Computed values

Compound  Space group  expt.  Theory  Remark  Volume per atom [A^3/atom]
Li2PbS2Se  Cmc21  -  PBEsol  -  23.7
Cs5KH4F2  C2/m  -  PBEsol  -  27.6
Zn3SnSe4  I-42m  -  SCAN+rVV10  -  25.6
SrYPb6  Fm-3m  -  optB88-vdW  -  30.8
Co5Ni2  C2/m  -  PBEsol  -  10.4
CoPdSb2  P-3m1  -  HSE12  -  18.0
Co3Se4  C2/m  volume = 16.40 Å³/atom (diffraction)  HSE06  -  17.6
CuAgHgSnS2Se2  P1  -  GAM  -  27.0
Y4In3GaAl8  I4/mmm  -  PBEsol  -  20.0
SrAgCu  P-6m2  -  r2SCAN  -  24.4
K3Na3Cd3SnPb2S12  C2  -  PBEsol  doubtful: it relaxed to a cell whose proportions differ from the given one's by over 8%  26.8
HgSbTeI  Cm  -  PBEsol  -  34.3